RbSc(SeO3)2 (P63mc): calculated and measured properties

Volume: calculated: rVV10 16.62 Å³/atom; vdW-DF3-opt2 16.3 Å³/atom; revPBE+D3 16.96 Å³/atom; HSEsol 16.38 Å³/atom; PBEsol 16.57 Å³/atom; HSE06+D3 16.07 Å³/atom; HSE06 17.3 Å³/atom; PBE+D3 16.77 Å³/atom; revPBE 19.15 Å³/atom; PBE 17.85 Å³/atom; r²SCAN 16.78 Å³/atom; LDA 15.31 Å³/atom; BEEF-vdW 18.07 Å³/atom; PBE0 17.26 Å³/atom | measured: 16.57 Å³/atom (298 K, diffraction)
Lattice constant c: calculated: PBE+D3 12.12 Å; PBE0 12.67 Å; r2SCAN+D3 11.95 Å; vdW-DF2 12.26 Å; vdW-DF3-opt2 11.78 Å; r²SCAN 12.26 Å; PBEsol 12.13 Å; LDA 11.4 Å; PBE 12.79 Å; B3LYP 12.91 Å; optB86b-vdW 11.82 Å; HSE06+D3 11.9 Å; vdW-DF-cx 11.89 Å; HSE06 12.69 Å | measured: 12.233 Å (298 K, diffraction)
Band gap: calculated: DD-RSH-CAM with spin-orbit coupling, on the r2SCAN structure 8.06 eV; optB86b-vdW 4.14 eV; r²SCAN 4.72 eV; LC-ωPBE, on the r2SCAN structure 11.50 eV; PBE0 6.78 eV; HSE06+D3 5.94 eV; r2SCAN with its own U and V, on the r2SCAN structure 5.31 eV; r2SCAN0 7.08 eV; PBE 4.17 eV; HSE06 5.93 eV; r2SCANh, on the r2SCAN structure 5.63 eV; QSGW with the vertex, on the r2SCAN structure 8.08 eV; GLLB-SC, on the r2SCAN structure 7.19 eV; PBEsol 4.20 eV | measured: 4.9 eV (optical gap, 298 K, UV-vis diffuse reflectance)